DFT results

| Compound | Symmetry | System | Functional | Remark | Result | measured |
|---|---|---|---|---|---|---|
| La2CoSnO6 | Fm-3m | at 10 GPa | GGA-PBE | - | computed band gap 0.00 eV | - |
| VSeTe | - | sheet | HSEsol | - | net magnetic moment 0.33 μB per atom | - |
| Ge5C7 | Cm | - | GFN1-xTB (tight binding) | - | volume 11.5 Å³ per atom | - |
| W3Mo5N8 | Pmm2 | Pmm2-type order, 56% pairs of dissimilar atoms | r2SCAN+SOC | - | density of states within about 0.4 eV of the Fermi level 0.356 states/eV per atom | - |
| Ta2Al3C4 | P63/mmc | - | PET-OMAD-S (machine-learned potential) | - | lowest optical phonon at the zone centre (negative if imaginary) 51.42 cm⁻¹ | - |
| TaWRu2 | Pmmm | - | MACE-MPA-0 (machine-learned potential) | - | lowest optical phonon at the zone centre (negative if imaginary) 67.12 cm⁻¹ | - |
| AgAl | R-3m | initialized in the CuPt-type phase | LAK | doubtful: it includes the strain energy of another functional's geometry | energy relative to the Cmmm structure -44.17 meV/atom | - |
| PbMg2SSe2 | P-3m1 | - | revPBE | - | formation energy -0.96 eV per atom | - |
| ScInN2 | R-3m | +1.5% uniaxial strain along [0001] | HSEsol+SOC | - | computed smallest direct gap 3.243 eV | - |
| Co2PbSb3O8 | Ama2 | - | PBE+U | - | largest spin moment on one atom 3.040 μB | - |
| VOCl | Pmmn | - | LAK | - | net magnetic moment 0.67 μB per atom | - |
| TaNbCo6 | P-6m2 | - | PET-OMat-S (machine-learned potential) | - | volume 12.0 Å³ per atom | - |
| SnSi3 | P-4m2 | same cell size and shape as GeSi3 | GGA-PBEsol | - | mean distance to the nearest neighbour 2.341 Å; mean distance from the Sn site to its 4 nearest neighbours 2.467 Å | - |
| tiemannite (mercuric selenide) | - | (001) biaxial strain, ε = +1.5% | DFT-LDA | - | volume 28.0 Å³ per atom | unstrained HgSe (F-43m): volume 28.07 Å³/atom (diffraction) |
| ZrVSiGe | Pmm2 | (001) biaxial strain, ε = +1.2% | GGA-PBE | - | volume 16.7 Å³ per atom | - |
| HfSc3 | P-6m2 | - | GGA-PBEsol | - | formation energy 0.01 eV per atom | - |
| tin(IV) selenide (SnSe2) | - | 2D sheet | GGA-PBE | - | ionization potential 6.05 eV | - |
| Ti5Mo2C3N4 | Imm2 | (100) biaxial strain, ε = +1.5% | GGA-PBEsol | - | longest distance from C to its first shell of neighbours 2.202 Å; strain normal to the (100) plane -0.924 % | - |
| AgAuSn | I4/mmm | -3% uniaxial strain along [110] | MACE-MPA-0 (machine-learned potential) | - | volume 21.0 Å³ per atom | - |
| IrNi3Si4 | Pm | (010) biaxial strain, ε = -0.75% | r2SCAN meta-GGA | - | lattice constant a 5.155 Å; lattice constant b 3.391 Å; lattice constant c 5.741 Å; density 7.954 g/cm³; mean distance to the nearest neighbour 2.301 Å; shortest distance from Si to its first shell of neighbours 2.260 Å | - |
| bismuth triselenide (Bi2Se3) | - | 2D sheet | GGA-PBE | - | electron affinity 5.12 eV | - |
| PtNiAu2 | P2/m | - | MACE-MPA-0 (machine-learned potential) | - | formation energy 0.10 eV per atom | - |
| ZnCdGaSc3O8 | R3m | - | AM05 | doubtful | hole mass (harmonic mean over directions) 1.629 m_e | - |
| Hf2ZrSnO8 | Pmm2 | - | GGA-PBEsol | doubtful | hole mass (harmonic mean over directions) 1.685 m_e | - |
| Bi4AsO4Br | C2/m | -3% strain along [100], no Poisson relaxation | GGA-PBE | - | mean distance to the nearest neighbour 2.427 Å; shortest distance from Br to its first shell of neighbours 3.302 Å; longest distance from Br to its first shell of neighbours 4.168 Å | - |
| FeB-type LaCu | - | - | r2SCAN meta-GGA | doubtful | density of states within about 0.2 eV of the Fermi level 0.595 states/eV per atom | - |
| TiGe | F-43m | - | GW (G0W0 from PBE) | doubtful: the step to a band edge, which was taken from another method's bands, may not hold here | computed band gap 0.52 eV | - |
| Mg2CdZnO4 | P3m1 | - | DFT-LDA | - | lattice constant a 3.286 Å; lattice constant c 10.67 Å; density 4.833 g/cm³; mean distance to the nearest neighbour 1.971 Å; shortest distance from Zn to its first shell of neighbours 1.938 Å; longest distance from Zn to its first shell of neighbours 1.987 Å | - |
| ilmenite sodium bismuthate(V) | R-3 | at a pressure of 4.5 GPa | GGA-PBE | - | volume 14.1 Å³ per atom | NaBiO3 (R-3) at ambient pressure: volume 14.30 Å³/atom (diffraction) |
| HfMo | Cmmm | - | GGA-PBE | - | volume 18.4 Å³ per atom | - |
| GeZrCSn | P3m1 | - | rev-vdW-DF2 | - | volume 20.3 Å³ per atom | - |
| GeO | P4/nmm | - | r2SCAN+rVV10 | - | computed smallest direct gap 2.195 eV | - |